We ran GGA-PBEsol on FrCsAu6Se4 (C2/m) (+2.4% biaxial strain in the (010) plane) and found that its calculated smallest valence-to-conduction band gap at the same k-point is 1.569 eV. When CsCaSbCl6 (P312) (-0.5% biaxial strain in the (0001) plane) is calculated with DFT-LDA (remark: doubtful: it relaxed to a cell whose proportions differ from the given one's by over 8%), the calculated smallest valence-to-conduction band gap at the same k-point is 3.026 eV. We ran GGA-PBEsol on TiCd₃ (Pmmn) and found that its electronic DOS in a window of about ±0.2 eV centered on the Fermi energy is 0.902 states/eV per atom. We ran PET-OMat-S (machine-learned potential) on Ca₂LaPt₂PdSn₃ (Amm2) (remark: without LO-TO splitting) and found that its top zone-centre optical mode is 189 cm⁻¹. When TiS (titanium monosulfide) (P6̄m2) is calculated with HSE, the mean atomic volume is 14.4 A^3/atom. As measured, TiS (R-3m) has a volume of 14.86 Å³/atom (diffraction). When ZrSc₅AlAs₂ (Amm2) is calculated with r2SCAN+SOC (remark: doubtful: it includes the strain energy of another functional's geometry), the formation energy from the elements is -0.81 eV per atom. When D03 Mn₃Ga (under biaxial strain of +2% in the (111) plane) is calculated with r²SCAN, the magnetization M is 0.95 Bohr magnetons per atom. Measurements on Mn3Ga (cubic D0_3, Fm-3m) find a saturation moment per atom of 0.133 μB (film, 300 K, on V-buffered MgO, possible atomic disorder). We ran OFR2 on CaRuO₄ (I4₁/amd) and found that its maximum site-projected spin moment is 0.997 μ_B.